DFT results

ordered NbAs₀.₂₅P₀.₇₅ (space group C2, #5), neutral As on the Nb site (AsNb) (site 2 of 3), 32-atom supercell, referenced to the pure elements
functional: MACE-MPA-0 (machine-learned potential)
E_f: 3.09 eV

ordered Bi₂Te₁.₅S₁.₅, two-dimensional crystal
functional: DFT (PBEsol)
me*: 0.13 m0

Hf₂TiS₆ (space group C2/m, #12), two-dimensional crystal, 2-layer
functional: DFT-LDA
computed bandgap energy: 0.39 eV

ScInGa₂O₆ (space group Cm, #8)
functional: DFT (r2SCAN)
remark: doubtful: it includes the strain energy of another functional's geometry
formation energy referenced to the C2/m phases of InGaO₃ and ScGaO₃: 4.761 meV atom⁻¹

zirconia (ZrO₂), slab model of the (100) surface, with a thickness of about 10 Å
functional: revPBE
E_vac − E_VBM: 7.01 eV

(110) ordered Ge₀.₅Si₀.₅O₂ surface (space group I4₁md, #109), film thickness 8.7 Å
functional: CHGNet 0.3.0 (machine-learned potential)
surface energy σ: 0.67 J/m2

NbMoN₂ (space group P3m1, #156), neutral Mo on the Nb site (MoNb) (site 2 of 2), 32-atom supercell, referenced to the pure elements
functional: AM05
remark: doubtful: it includes the strain energy of another functional's geometry
E_f: 1.06 eV

α-germanium selenide, two-dimensional crystal, 1 monolayer
functional: HSE06@PBE
EA: 3.14 eV
lab value: GeSe (Pnma): electron affinity = 4.27 eV (ionisation energy less the band gap)

HfNbAlC (space group P-3m1)
functional: PET-OMAD-S (machine-learned potential)
formation energy from the elements: -0.64 eV per atom

β-Ga2O3 (space group C2/m)
functional: HSE06@PBE
computed Eg^dir: 3.660 eV
lab value: smallest direct gap = 4.9 eV (β, ARPES)

BeCoNiGe (space group F-43m), (110) surface, 3.9 Å film
functional: DFT (PBE)
density of states within about 0.2 eV of the Fermi energy: 0.591 states/eV per atom
maximum site-projected spin moment: 0.002 μ_B

HfNb₃O₈ (space group Pmmm, #47)
functional: PBE+U
density of states within about 0.4 eV of the Fermi energy: 0.446 states/eV per atom

silver indium selenide (AgInSe₂) (space group P4/nmm, #129)
functional: DFT (PBEsol)
density of states within about 0.2 eV of the Fermi energy: 0.287 states/eV per atom

ZrSiS (space group P4/nmm), Ti substituting for Zr, under -2.4% of biaxial strain in the (001) plane, 1 in 8
functional: revTPSS
remark: doubtful: it includes the strain energy of another functional's geometry
substitutional energy: 0.74 eV

(112̄0) AlBNAs surface (space group R3m, #160), film thickness 9.8 Å
functional: PET-OMAD-S (machine-learned potential)
surface energy σ: 1.15 J/m2

iridium (Ir), (110) face, film thickness 12.2 Å
functional: optB88-vdW
density of states within about 0.2 eV of the Fermi energy: 1.281 states/eV per atom

ordered PtGe₀.₅Si₀.₅ (space group Pmc2₁, #26)
functional: PET-OMAD-S (machine-learned potential)
cell volume per atom: 15.5 Å^3/atom

(112̄0) wurtzite aluminum phosphide surface (space group P6₃mc, #186), film thickness 13.5 Å
functional: DFT (r2SCAN)
EA: 3.82 eV

V2O2ClBr (space group Pmm2), sheet, 2 layers
functional: LDA+U
remark: doubtful: it includes the strain energy of another functional's geometry
cleavage energy: 0.14 J/m2

(110) AlScGaN₃ surface (space group I4mm, #107), film thickness 4.3 Å
functional: DFT (PBEsol)
surface energy σ: 1.08 J/m2

MoVS₄ (space group P6̄m2, #187)
functional: DFT (PBE)
density of states within about 0.4 eV of the Fermi energy: 0.289 states/eV per atom
spin polarization around the Fermi energy: -20.01 %
maximum site-projected spin moment: 0.676 μ_B

β-GaSe (space group P63/mmc), sheet, 3 layers
functional: DFT-LDA
EA: 4.48 eV
lab value: GaSe (phase not stated): electron affinity = 3.35 eV

Hg₃Zn₃Se₃TeS₂ (space group P31m, #157)
functional: r²SCAN+D3(BJ)
cell volume per atom: 25.2 Å^3/atom

strontium hydride bromide (SrHBr) (space group P4/nmm, #129)
functional: DFT (r2SCAN)
me*: 0.54 m0

Janus SnSSe, substitutional P on the S site (PS), 1 of 9 replaced
functional: MACE-MPA-0+D3(BJ) (machine-learned potential)
substitutional energy: 1.72 eV

CsRbPtCl₃Br₃ (space group R3m, #160)
functional: DFT (PBE)
me*: 0.79 m0

In3P2As (space group P3m1), neutral In interstitial, 24-atom cell
functional: rev-vdW-DF2
computed energy gap between occupied and unoccupied states: 0.000 eV

(001) B1 rubidium chloride surface, film thickness 16.7 Å
functional: DFT-LDA
remark: doubtful: it includes the strain energy of another functional's geometry
surface energy σ: 0.17 J/m2

LaSi₂TaO₈ (space group I4̄m2, #119)
functional: DFT (PBEsol)
lowest ω_opt(Γ) (< 0 if imaginary): 86.92 1/cm
average high-frequency dielectric constant: 4.292

Zn6As3BrCl2 (space group P31m), (10-10) surface, 18.5 Å film
functional: DFT (PBEsol)
EA: 4.45 eV

epsilon-Au₃In
functional: DFT-LDA
cell volume per atom: 17.6 Å^3/atom
lab value: volume = 17.98 Å³/atom (diffraction)

hexagonal GaTe (space group P63/mmc)
functional: PBE+D3(BJ)
cell volume per atom: 29.9 Å^3/atom
lab value: GaTe (C2/m): volume = 29.94 Å³/atom (diffraction)